Calculated properties

SnIrSe [Pbca] was studied in optB86b-vdW, where its density equals 10.69 g/cm³ and its energy above competing phases equals 26 meV/atom.
Within r2SCAN, a (31-1)-oriented monoclinic cobalt monogermanide surface (no spin) is found to have a work function of 4.66 eV.
Within r2SCAN, the (321) surface of CoCu3Al4 [Im-3m] (no spin) is found to have a surface energy of 1.54 J/m².
Within r2SCAN, Y2Ir3Si5 [Ibam] is found to have a bulk modulus of 176 GPa.
Within HSE06, Ga2SnTe [I-42d] is found to have a calculated least direct gap of 0.70 eV and a calculated band gap with spin-orbit coupling of 0.50 eV.
When GeTe (Fm-3m) is measured, the volume is 26.81 Å³/atom (diffraction). γ-germanium monotelluride [Pnma] was studied in HSE06+D3, where its volume equals 27.1 Å³ per atom.
Experiment gives CuCrO2 (R-3m) a bulk modulus of 156 GPa (delafossite, rhombohedral, powder, high-pressure XRD). Within r2SCAN+U, Reuss's bound at 300 K, cuprous chromite [R-3m] is found to have a Reuss bulk modulus at 300 K by r2SCAN+U of 153.7 GPa.
Within r2SCANh, La7Ti8VSb8O48 [P312] (remark: the magnetic order is undecided) is found to have a net magnetic moment of 0.03 μB per atom.
Zn6VO4(PO4)3 [P1] was studied in DD-r2SCANH with spin-orbit coupling, where its excess of the least direct gap over the band gap by DD-r2SCANH equals 0.02 eV.
Y5CuTe4 [I4/m] was studied in r2SCAN+rVV10, where its shear modulus equals 36 GPa and its Young's modulus equals 90 GPa.
Interstitial Ni in Pt13B2 [P-1] was studied in r2SCAN, where its volume that one added Ni atom takes up equals -3.0 Å³ and its change of the cell's net moment with one Ni atom added equals 0.00 μB.
Within the study of doping limits (r2SCAN, against HSE06's band edges), scandium sesquisulfide [Fddd] is found to have a n-type doping limit below the conduction-band bottom of -0.74 eV, a p-type doping limit above the valence-band top of 0.67 eV and a lower doping limit of -0.74 eV.